PBEsol run on RuAsP (Pmn21), +3% biaxial strain in the (001) plane finished: cell volume per atom = 16 Å³ per atom
PET-OMat-S (machine-learned potential) run on B2 TiCo (Pm3̄m, cubic) finished: cell volume per atom = 13 Å³ per atom
HISS+SOC run on ordered Mg₀.₂Hg₀.₈S₀.₂Te₀.₈ (I4̄m2, tetragonal), under 3 GPa finished: cell volume per atom = 30 Å³ per atom
PBEsol+D3 run on Ga5N2As3 (R3m) finished: cell volume per atom = 18 Å³ per atom
r2SCAN run on LiLa₂CuO₂Se₂ (P4̄m2, tetragonal) finished: cell volume per atom = 18 Å³ per atom
vdW-DF3-opt1 run on ordered Zn₀.₅Cd₀.₅Te (P3m1, trigonal) finished: cell volume per atom = 33 Å³ per atom
PBEsol run on Cs₂Pb₂O₃ (I2₁3, cubic) finished: cell volume per atom = 26 Å³ per atom
PBEsol run on ZrTiLiIn (P4mm, tetragonal) finished: cell volume per atom = 18 Å³ per atom
r2SCAN+rVV10 run on Ta3Pt (Pm-3n) finished: cell volume per atom = 17 Å³ per atom
SG4 run on Sc2TeSe (P-6m2), +3% uniaxial strain along [0001] finished: cell volume per atom = 22 Å³ per atom
r2SCAN run on LaPd₂B₂C (I4/mmm, tetragonal) finished: cell volume per atom = 13 Å³ per atom
r2SCAN run on ordered PbS₀.₆Se₀.₄ (R3̄m, rhombohedral) finished: cell volume per atom = 28 Å³ per atom
PBEsol run on Fe₃Pt₂Ni (P4/mmm, tetragonal) finished: cell volume per atom = 13 Å³ per atom
HSE06+D3 run on methane (CH₄) (I4̄3m, cubic), under 2 GPa (remark: doubtful: two programs disagree under rVV10) finished: cell volume per atom = 7 Å³ per atom
SevenNet-0 (machine-learned potential) run on Al₃B₂P₅ (Imm2, orthorhombic) finished: cell volume per atom = 17 Å³ per atom
r2SCAN+D4 run on B4 zinc monoxide, biaxially strained by +2.4% in the (101̄0) plane finished: cell volume per atom = 12 Å³ per atom [experimental value: unstrained ZnO (P63mc): volume 11.90 Å³/atom (298 K, diffraction)]
r2SCAN run on Ca₂Rh₃Li (R3̄m, rhombohedral) finished: cell volume per atom = 18 Å³ per atom
HSEsol run on Sn3Ge2Si3 (Cm) finished: cell volume per atom = 25 Å³ per atom
LDA run on Ca5S4Se (C2/m) finished: cell volume per atom = 22 Å³ per atom
rVV10 run on Zr₃SeTe₅ (P3m1, trigonal), biaxially strained by +1.6% in the (0001) plane finished: cell volume per atom = 31 Å³ per atom
r2SCAN run on Mg₅ZnS₃Se₃ (R3, rhombohedral) finished: cell volume per atom = 24 Å³ per atom
r2SCAN run on CuIn (C2/m, monoclinic) finished: cell volume per atom = 18 Å³ per atom
HSE12s+SOC run on La₆Cu₃Ni (Amm2, orthorhombic) finished: cell volume per atom = 28 Å³ per atom
LDA run on nine-layer rhombohedral barium ruthenium trioxide finished: cell volume per atom = 13 Å³ per atom [experimental value: volume 13.78 Å³/atom (diffraction)]
r2SCAN run on CuZn₃Te₄ (P4̄3m, cubic), biaxially strained by -2% in the (110) plane finished: cell volume per atom = 27 Å³ per atom
optB88-vdW run on MgZnGeS₄ (I4̄, tetragonal) finished: cell volume per atom = 22 Å³ per atom
HSE06 run on β-plumbic oxide, biaxially strained by +1% in the (110) plane finished: cell volume per atom = 14 Å³ per atom [experimental value: unstrained PbO2 (P42/mnm): volume 13.87 Å³/atom (diffraction)]
HSE06 run on ordered Mg₀.₅Cd₀.₅SnBi₂ (I4̄, tetragonal) finished: cell volume per atom = 38 Å³ per atom
PBEsol run on ordered Mg₀.₅Zn₀.₅S₀.₇₅Te₀.₂₅ (R3m, rhombohedral), biaxially strained by +1.5% in the (0001) plane finished: cell volume per atom = 23 Å³ per atom
r2SCAN50 run on CsAlSeS (Ama2), +1% uniaxial strain along [001] finished: cell volume per atom = 36 Å³ per atom
PBEsol run on K₂HfTeO₆ (Fm3̄m, cubic) finished: cell volume per atom = 13 Å³ per atom
PBEsol run on HfTi2Cr (Immm) finished: cell volume per atom = 16 Å³ per atom